Computed values

When NbMoS3Se (P3m1) (at 3 GPa) is calculated with GFN1-xTB (tight binding), the electronic DOS in a window of about ±0.4 eV centered on the Fermi energy is 0.514 states/eV per atom.
When Zn₃S₂Se (I4̄m2, no. 119) is calculated with DFT (LDA), the average electron effective mass is 0.14 m_0.
We ran DFT-PBEsol on Ir₂PtNiSi₄ (Pm, no. 6) (-3% biaxial strain in the (001) plane, other dimensions held) and found that its electronic DOS in a window of about ±0.2 eV centered on the Fermi energy is 0.196 states/eV per atom, its strain energy is 42.66 meV per atom and its half-trace of the in-plane stress tensor (compression negative) is -17.56 GPa.
When SiO2 (I41/amd) is calculated with DFT-r2SCAN (remark: doubtful: it includes the strain energy of another functional's geometry), the relative energy E_rel (reference: Cm structure) is 194.5 meV per atom.
We ran RPBE on ZrSiO4 (I-4m2) and found that its volume per atom is 12 Å3/atom. Experiment gives ZrSiO4 (I41/amd) a volume of 10.88 Å³/atom (diffraction).
We ran DFT-r2SCAN on CSi₂ (P3m1, no. 156) and found that its electronic DOS in a window of about ±0.4 eV centered on the Fermi energy is 0.209 states/eV per atom.
We ran DFT (LDA) on ordered Ga₁.₅Al₀.₅O₃ (Cm, no. 8) (+2% uniaxial strain along [001], other dimensions held) and found that its strain energy is 4.343 meV per atom and its uniaxial tensile stress (negative in compression) is 6.875 GPa.
When AgInSb₂ (P6̄m2, no. 187) is calculated with MACE-MPA-0 (machine-learned potential), the min. optical phonon freq. at Γ (imag. as negative) is 32.33 1/cm.
When LiSrP (P6̄2m, no. 189) (on the lattice of LiBaP) is calculated with DFT (LDA), the calculated energy gap is 1.3 eV.
When Zn2SeTe (P3m1) (-2% biaxial strain in the (10-10) plane) is calculated with PET-OMAD-S (machine-learned potential), the volume per atom is 25 Å3/atom.
When CaZn₂P₂ (P3̄m1, no. 164) (+1.5% biaxial strain in the (11-20) plane) is calculated with DFT-PBEsol, the strain perpendicular to the (112̄0) plane is -0.697 %.
When MgZnSSe (Pmm2, no. 25) (-1% uniaxial strain along [001]) is calculated with PBEsol+SOC, the average electron effective mass is 0.17 m_0.